DFT results

CaRhSr₂ in Cmcm, orthorhombic / r²SCAN+rVV10 / ρ: 3.84 g/cm³ / energy above the convex hull of competing phases: 36 meV/atom / atomization energy per atom: 3.16 eV/atom / total density of states (TDOS) at EF: 0.62 per eV per atom
Ge₃LaMo in P6₃/mmc, hexagonal / r2SCAN / ρ: 7.57 g/cm³ / energy above the convex hull of competing phases: 10 meV/atom / atomization energy per atom: 4.75 eV/atom / total density of states (TDOS) at EF: 0.32 per eV per atom
KAlF₄ (potassium aluminium tetrafluoride) in P4/mbm, tetragonal / r2SCAN / optical dielectric constant calculated with r2SCAN: 1.95
TaMo in Cmmm / the Boltzmann equation for a metal (on r²SCAN's electron-phonon coupling, with PBEsol's spin-orbit correction) / r2SCAN electron mean free path at room temperature, including any spin-orbit correction: 10.4 nm / resistivity due to phonon scattering at room temperature, calculated with the r2SCAN functional and any correction for spin-orbit interaction: 7.29 μΩ cm / electrical resistivity of a square nanowire 8 nm wide at room temperature (r2SCAN, with any SOC correction): 13.1 μΩ cm / electron momentum relaxation time at room temperature (Drude model): 11.2 fs / r2SCAN electrical resistivity anisotropy ratio (max/min, including any SOC correction): 1.14 / phonon-limited resistivity at room temperature along the most conductive direction (r2SCAN, with any spin-orbit correction): 6.78 μΩ cm
orthorhombic molybdenum hemicarbide / r2SCAN / shear modulus μ: 156 GPa / Young's modulus: 401 GPa [experiment: shear modulus = 139 GPa (ultrasonic pulse-echo), Young's modulus = 351 GPa (ultrasonic pulse-echo)]
FeSi-type AlPd / r2SCAN / heat of formation: -0.9 eV/atom [experiment: AlPd (phase not stated): formation enthalpy = -180 kJ/mol]
hexagonal close-packed zinc metal, non-spin-polarized / r2SCAN / shear modulus μ: 43.5 GPa / Young's modulus: 110 GPa [experiment: Zn (P63/mmc): shear modulus = 39.6 GPa (single crystal, 295 K); Zn (hcp, P63/mmc): Young's modulus = 105 GPa]
Co3S8 in R-3 / r2SCAN / magnetization M: 0.1 μB per atom
CdCu₄S₈Sn₂Zn in P4̄2m, tetragonal / AMSET without the carriers' screening of phonons (r²SCAN's bands fitted to HSE06's, with spin-orbit coupling) / AMSET-calculated hole mobility μh at 600 K: 22 cm² V⁻¹ s⁻¹ / peak thermoelectric power factor (PF) for holes calculated with AMSET at 600 K: 27.4 μW/(cm K²) / thermoelectric power from AMSET for 10¹⁹ holes/cm³ at 600 K: 484 uV/K / maximum p-type thermoelectric figure of merit at 600 K (assumed κL): 1.01 / AMSET-calculated p-type mobility at 600 K along the axis with the second-highest mobility: 23 cm² V⁻¹ s⁻¹ / polar optical phonon scattering rate of holes in the pure crystal at 600 K: 83.9 per ps
ordered ZnSe₀.₂₅S₀.₇₅(112̄0) surface in R3m, rhombohedral / r²SCAN+rVV10 / surface energy σ: 0.6 J/m²
La₂O₅Zr in Pnma, orthorhombic / r2SCAN / atomic volume: 17 A^3/atom
dolomite-type barium titanium borate / Meep, on r²SCAN with the gap of HSE06 / polarization contrast ratio of the wire grid at a wavelength of 193 nm: 14.6 dB / optical transmittance of the wire grid at a wavelength of 193 nm: 35 %